According to DFT (PBE), hexagonal Sn4 Th5 [P6<sub>3</sub>/mcm, #193] has a V/N of 29.9 A^3/atom. In the lab, it shows a volume of 28.83 Å³/atom (diffraction). At the DFT (PBE) level, a hexagonal Au2 Ba1(20-21) slab [P6/mmm, #191] shows a surface formation energy of 0.53 J/m^2. At the HSE06 hybrid DFT level, orthorhombic Au1 Li3 Te2 [Ibam, #72] shows a calculated band gap of 1.88 eV. At the r2SCAN meta-GGA level, rhombohedral Bi1 Li1 O3 [R3c, #161] shows a calculated band gap of 1.11 eV. Experimentally, Bi1 Li1 O3 (Pccn) has an optical gap of 1.8 eV (diffuse reflectance). According to r²SCAN+rVV10, LiLa2Os [Fm-3m] has a magnetic moment per atom of 0.00 Bohr magnetons per atom. According to DFT (PBEsol), SmNiGe [I41md] has a mass density of 8.20 g/cm^3 and a DOS(E<sub>F</sub>) of 0.78 per eV per atom. At the r²SCAN+rVV10 level, tetragonal Au1 Te1 Th1 [P4/nmm, #129] shows a mass density of 11.30 g/cm^3, an energy above the convex hull of competing phases of 63 meV/atom, a cohesive energy of 5.30 eV/atom and a DOS(E<sub>F</sub>) of 0.86 per eV per atom. At the r2SCAN meta-GGA level, hexagonal In1 Ir1 La1 [P-62m, #189] shows a mass density of 10.61 g/cm^3, an energy above the convex hull of competing phases of -16 meV/atom, a cohesive energy of 5.26 eV/atom and a DOS(E<sub>F</sub>) of 0.85 per eV per atom. At the r²SCAN+rVV10 level, InTiSBr5 [Pc] shows a V/N of 28.4 A^3/atom. At the r2SCAN meta-GGA level, a tetragonal Ba1 Pt1 Si3(110) slab [I4mm, #107] (different surface termination) shows a surface formation energy of 0.91 J/m^2. According to VASP (PBEsol), Ni Σ5(310) with Bi has a boundary energy σ<sub>GB</sub> of 0.071 J/m^2, a GB segregation energy of -1.61 eV per solute, an embrittling potency of 1.80 eV per solute and a segregation energy E<sub>seg</sub> of the most weakly bound solute atom of -1.61 eV. At the r2SCAN meta-GGA level, RhSn4 [Ccce] shows a formation energy of -0.20 eV/atom. At the DFT (PBEsol) level, TaSBr [Imm2] shows a mass density of 7.50 g/cm^3 and a DOS(E<sub>F</sub>) of 0.12 per eV per atom. According to r2SCAN meta-GGA, hexagonal S2 Sn1 Ta1 [P6<sub>3</sub>/mmc, #194] has a magnetic moment per atom of 0.00 Bohr magnetons per atom. At the effective-mass theory with HSE06 parameters and dopant level level, GaAs with 2×10¹³ cm⁻³ Ge at +0.52% strain (remark: the next with an even envelope) shows an energy separation to the next level of 20.7 meV. At the r²SCAN+rVV10 level, a monoclinic Be1 Cs2 O2(010) slab [P2<sub>1</sub>/c, #14] shows a surface formation energy of 0.26 J/m^2. According to r²SCAN+rVV10 (on a learned potential's structures, which DFT didn't relax again where its forces were small, with any size correction from that potential's own relaxations), Li6WN4 [P42/nmc] (ion: Li, by: vacancy, directions: 3) has a 3D Li vacancy migration barrier of 0.56 eV. At the r²SCAN+rVV10 level, monoclinic Mg2 O7 V2 [C2/m, #12] shows a mass density of 3.32 g/cm^3, an energy above the convex hull of competing phases of 17 meV/atom and a cohesive energy of 5.84 eV/atom. Experiment gives Mg2 O7 V2 (triclinic, P-1) a density of 3.1 g/cm³. According to r2SCAN meta-GGA, tetragonal Al8 Cu4 Zr1 [I4/mmm, #139] has a V/N of 14.5 A^3/atom. At the r2SCAN meta-GGA level, trigonal Al1 Ge1 H1 Sr1 [P3m1, #156] shows a formation energy of -0.61 eV/atom. According to HSE06 hybrid DFT, triclinic P1 S4 Sc1 [P-1, #2] has a calculated direct gap E<sub>g</sub>^dir of 2.89 eV. At the VASP (PBEsol, Makov-Payne) level, threefold vacancy beside Sr in HfO2, 4 nm on 1 nm of SiO2 with a dipole of +0.2 V shows an E<sub>bind</sub> of 1.79 eV, a log10 threshold voltage drift (mV) of 1.51, a common logarithm of the gate leakage in amperes per square centimeter of -2.70 and a log10 of the burst (telegraph) noise in µV of 3.19. According to RPBE, a tetragonal B1 Nd1 Pt3(111) slab [P4mm, #99] has a DFT (RPBE) adsorption energy for H* of -0.43 eV, a RPBE-calculated adsorption energy E<sub>ads</sub> for CH<sub>3</sub> of 0.73 eV and a ΔE(*H) − ΔE(*CH<sub>3</sub>) (GGA-RPBE) of -1.16 eV. According to r²SCAN+rVV10, orthorhombic Br4 Ga1 K1 [P2<sub>1</sub>2<sub>1</sub>2<sub>1</sub>, #19] has a magnetic moment per atom of 0.00 Bohr magnetons per atom.